Computed values

Na2CO3 (space group C2/m), +1.2% biaxial strain in the (001) plane / LDA / volume 10.7 Å³/atom; vs expt.: unstrained Na2CO3 (C2/m): volume 11.39 Å³/atom (110 K, diffraction)
SeTeZn2 (space group R3m) / PET-OMat-S (machine-learned potential) / energy of formation -0.57 eV/atom
GeSiTi2 (space group Pmma), +2% biaxial strain parallel to (010) / LDA (remark: doubtful) / energy relative to the unstrained cell 5.112 meV/atom
Nb (space group Im-3m), +2% biaxial strain in the (001) plane, other dimensions held / optB88-vdW (remark: doubtful) / energy relative to the unstrained cell 16.36 meV/atom
In2LiNaTe2 (space group P-3m1) / PBE / volume 30.2 Å³/atom
Se3Te (space group P4/mmm), under uniaxial strain of +0.8% in the [001] direction / LDA (remark: without LO-TO splitting) / top optical phonon 174 cm-1
IrMo (space group P-3m1) / PBE / calculated band gap 0.00 eV; vs expt.: IrMo (Pmma): band gap 0 eV (a metal, no gap)
Ru2TaTi (space group Fm-3m), pressurized to 3 GPa / revPBE (remark: without LO-TO splitting) / top optical phonon 221 cm-1